MoMn3As3 (C2/m, monoclinic)
functional: r²SCAN+rVV10
volume per atom: 16.6 Å^3/atom

Co3Pd5 (P4/mmm)
functional: DFT (r2SCAN)
volume per atom: 13.6 Å^3/atom

CoMoN2 (P63/mmc)
functional: DFT (PBEsol)
volume per atom: 8.8 Å^3/atom

Hf7Si (P2_1/m, monoclinic)
functional: DFT (r2SCAN)
volume per atom: 21.1 Å^3/atom

LaCr3As3 (P63/mmc)
functional: r²SCAN+rVV10
volume per atom: 21.1 Å^3/atom

Cu18Zn2O15 (C2)
functional: r²SCAN+rVV10
volume per atom: 11.8 Å^3/atom

Cr2MnGe (P4/mmm)
functional: DFT (r2SCAN)
volume per atom: 14.5 Å^3/atom

GaAl2BN4 (P2_1, monoclinic)
functional: DFT (r2SCAN)
volume per atom: 9.9 Å^3/atom

BaMoAgP3 (C222_1, orthorhombic)
functional: DFT (r2SCAN)
volume per atom: 24.4 Å^3/atom

Pt4CuSb3 (Cmcm)
functional: r²SCAN+rVV10
volume per atom: 19.2 Å^3/atom

thortveitite-type Cu2As2O7
functional: r²SCAN+U
volume per atom: 12.3 Å^3/atom
experiment: Cu2As2O7 (C2/c): volume 12.40 Å³/atom (293 K, diffraction)

NiCr3O6 (R3)
functional: hybrid DFT (HSE06)
volume per atom: 9.6 Å^3/atom

SmAgUO5 (P-1, triclinic)
functional: DFT (r2SCAN)
volume per atom: 14.9 Å^3/atom

BaSiBi2 (P2_1, monoclinic)
functional: DFT (r2SCAN)
volume per atom: 34.6 Å^3/atom

Sr5Ni2Pd11 (R-3m, rhombohedral)
functional: DFT (r2SCAN)
volume per atom: 19.2 Å^3/atom

Ba2WPN5 (Pm)
functional: DFT (r2SCAN)
volume per atom: 18.6 Å^3/atom

FeMoF6 (P2/m)
functional: r²SCAN+U
volume per atom: 16.1 Å^3/atom

LuScO3 (P6_3cm, hexagonal)
functional: DFT (r2SCAN)
volume per atom: 12.9 Å^3/atom

PtO(SeO4) (I-4)
functional: r²SCAN+rVV10
volume per atom: 11.3 Å^3/atom

ZnSnSe2 (Pmn2_1, orthorhombic)
functional: r²SCAN+rVV10
volume per atom: 25.3 Å^3/atom

Ta2VBi (Cm, monoclinic)
functional: r²SCAN+rVV10
volume per atom: 20.9 Å^3/atom

MgNi2Bi (Cmcm, orthorhombic)
functional: r²SCAN+rVV10
volume per atom: 17.7 Å^3/atom

CuMg2GaS4 (I-42m, tetragonal)
functional: DFT (r2SCAN)
volume per atom: 20.6 Å^3/atom

BaGdO (P4/nmm)
functional: DFT (r2SCAN)
volume per atom: 34.9 Å^3/atom

PaRu3B (Pm-3m)
functional: DFT (r2SCAN)
volume per atom: 14.6 Å^3/atom

RhO2 (P-3m1, trigonal)
functional: r²SCAN+rVV10
volume per atom: 11.1 Å^3/atom

Cu2HgBeO5 (P2, monoclinic)
functional: r²SCAN+rVV10
volume per atom: 10.2 Å^3/atom

Mg2VO3 (Pmma, orthorhombic)
functional: r²SCAN+U
volume per atom: 9.6 Å^3/atom

Mg2CoO4 (Fd-3m)
functional: r²SCAN+U
volume per atom: 10.3 Å^3/atom

CaSn(CO3)2 (P2_1/c, monoclinic)
functional: DFT (r2SCAN)
volume per atom: 12.3 Å^3/atom

MgSc2SiO6 (Pbcm, orthorhombic), spin-unpolarized
functional: r²SCAN+U
volume per atom: 10.9 Å^3/atom

FeAl3N4 (P-42m, tetragonal)
functional: DFT (r2SCAN)
volume per atom: 10.6 Å^3/atom